DFT results

When RbIO₃ [R3m, #160] is calculated with HSE06 hybrid DFT, the computed band-gap energy is 4.23 eV. When it is measured, the optical gap is 4.0 eV (at an unstated temperature).